DFT results

[LDA] indium arsenide [P4/nmm]: theoretical band gap Eg = 0.00 eV; vs lab value: InAs (phase not stated): band gap = 0.36 eV (300 K, thermal band gap)
[GFN1-xTB (tight binding)] anatase (titanium dioxide), +2% axial strain in the [001] direction: theoretical band gap Eg = 1.73 eV; vs lab value: unstrained TiO2 (anatase, I41/amd): band gap = 3.2 eV (bulk value)
[PET-OMat-S (machine-learned potential)] Ti2NbN3 [Immm], +0.75% uniaxial strain along [100]: cell volume per atom = 10.1 Å3/atom
[GGA-PBE] Be3CaO4 [Amm2]: formation energy per atom = -2.46 eV/atom
[GGA-PBEsol] AlH3 [R-3c], -1.5% biaxial strain in the (10-10) plane (remark: without LO-TO splitting): maximum zone-center phonon frequency (no LO-TO splitting) = 1954 cm^-1
[r2SCAN+D3(BJ)-ATM] MgO [Fm-3m]: εs = 9.5; vs lab value: static permittivity = 9.65
[LDA] lead titanate [R3m], uniaxially strained by +2% along [0001], zero transverse strain: theoretical direct band gap = 2.312 eV
[MACE-MPA-0 (machine-learned potential)] bixbyite yttrium oxide, (001) plane strained biaxially by -1.2%: cell volume per atom = 15.1 Å3/atom; vs lab value: unstrained Y2O3 (Ia-3): volume = 14.90 Å³/atom (295 K, diffraction)
[PBE+D3(BJ)] WSTe [P-6m2], (0001) plane strained biaxially by -2.4% (remark: doubtful: the gap is so narrow that the bands may be crossed or inverted): theoretical band gap Eg = 0.06 eV
[revTPSS] RuNiCu [I4mm]: D(E) averaged from about 0.2 eV below to about 0.2 eV above EF = 1.261 states/eV per atom, mean carrier speed at the Fermi energy = 2.748 10⁵ m/s
[PET-OMat-S (machine-learned potential)] TaSi4C5 [P3m1]: elastic stiffness constant C44 = 80.49 GPa, Hill-averaged Poisson ratio = 0.244, longitudinal sound speed in the polycrystalline material = 8.398 km/s, transverse wave speed cT in a polycrystalline solid = 4.888 km/s, ΘD (elastic) = 720.6 K
[LAK] B2 MgAg [Pm-3m]: cell volume per atom = 19.1 Å3/atom; vs lab value: volume = 18.00 Å³/atom (diffraction)
[GFN1-xTB (tight binding)] Al7P4As2Sb [Cm]: lowest optical phonon frequency at Γ (imaginary shown as negative) = 25.58 cm^-1
[PET-OMat-S (machine-learned potential)] CaMgGeSe3 [P-6]: lowest optical phonon frequency at Γ (imaginary shown as negative) = -129.2 cm^-1
[GGA-PBE] TaCoCu [Cmcm]: D(E) averaged from about 0.4 eV below to about 0.4 eV above EF = 1.175 states/eV per atom, spin polarisation of the electronic states near the Fermi level = -2.34 %, maximum local spin moment = 0.746 μ_B
[HSE06@PBE] Al2PAs [P-4m2]: theoretical band gap Eg = 1.89 eV